Calculated properties

rev-vdW-DF2 gives Ru$_{2}$CeSi$_{2}$ in I4/mmm a formation energy of -0.83 eV per atom.
HSE06+D3 gives Rb3Ta2AsS11 in Cc a lattice constant a of 14.285 Å, a lattice constant b of 12.558 Å, a lattice constant c of 9.453 Å and a cell angle β of 99.54 degrees.
HSE06 hybrid DFT gives RbAuCl$_{4}$ (rubidium tetrachloroaurate(III)) in C2/c a computed least direct gap of 3.38 eV.
PBE0 gives Cs$_{4}$GeP$_{4}$Se$_{12}$ in Pca2$_{1}$ (remark: it relaxed far from the starting structure) a computed least direct gap of 3.20 eV.
r²SCAN+rVV10 predicts that Co$_{2}$Na$_{7}$O$_{6}$ in C2/c has a spin moment of Co of 2.48 μB and a spin moment of O of 0.26 μB.
HLE17 gives orthorhombic dicalcium germanide (r2SCAN-optimized structure) a computed least direct gap of 0.66 eV.
RPBE predicts that gadolinium orthoaluminate perovskite in Pnma has an isotropic shear modulus of 102 GPa, an isotropic Young's modulus of 255 GPa, an isotropic Poisson's ratio of 0.251, an elastic constant C11 of 260 GPa, an elastic constant C12 of 113 GPa and an elastic constant C13 of 99.6 GPa. When it is measured, the shear modulus is 120 GPa (perovskite, isotropic aggregate).
SCAN gives M'-yttrium orthotantalate a lattice constant a of 5.100 Å, a lattice constant b of 5.447 Å, a lattice constant c of 5.300 Å and a cell angle β of 96.29 degrees. In experiments on YTaO4 (P2/c), a = 5.295, b = 5.46, c = 5.108 Å (M' monoclinic, 300 K, P2/a setting, powder XRD, on the paper's own axes).
CAM-B3LYP gives chalcopyrite silver thioaluminate in I$\bar{4}$2d (r2SCAN-optimized structure) a computed least direct gap of 6.03 eV. In the lab, AgAlS2 (I-42d) shows a band gap of 3.13 eV (single crystal, room-temperature gap).
HSE06+D3 predicts that rock-salt europium sulphide has an electronic permittivity of 7.15. In experiments on it, the electronic permittivity is 5.
r²SCAN0 predicts that antifluorite Na2Se in Fm-3m has a computed least direct gap of 3.99 eV.
evGW0 predicts that MgO (magnesium monoxide) in Fm$\bar{3}$m (r2SCAN-optimized structure) has a computed band gap of 8.43 eV. In the lab, it shows a band gap of 7.8 eV (magnesia).
r²SCAN+rVV10 gives NbBr$_{5}$ (niobium(V) bromide) in P$\bar{1}$ a formation energy of -1.01 eV per atom. In experiments on NbBr5 (phase not stated), the formation enthalpy is -556.4 kJ/mol (298 K).
vdW-DF2 gives Cu$_{2}$La in P6/mmm a lattice constant a of 4.472 Å and a lattice constant c of 3.976 Å. As measured, it has a = 4.346, c = 3.807 Å (AlB2 type, X-ray powder diffraction).
vdW-DF2 predicts that Cr3Ir in Pm-3n has a volume of 13.7 Å³ per atom. Experimentally, it has a volume of 12.71 Å³/atom (diffraction).
r²SCAN+D3 predicts that chalcopyrite silver selenogallate has an isotropic shear modulus of 15.8 GPa, an isotropic Young's modulus of 43.5 GPa, an isotropic Poisson's ratio of 0.379, an elastic constant C11 of 79.0 GPa, an elastic constant C12 of 52.4 GPa and an elastic constant C13 of 52.6 GPa. In experiments on it, the C11 is 80.1 GPa (inelastic neutron scattering), the C12 is 51.6 GPa (inelastic neutron scattering) and the C13 is 52.6 GPa (inelastic neutron scattering).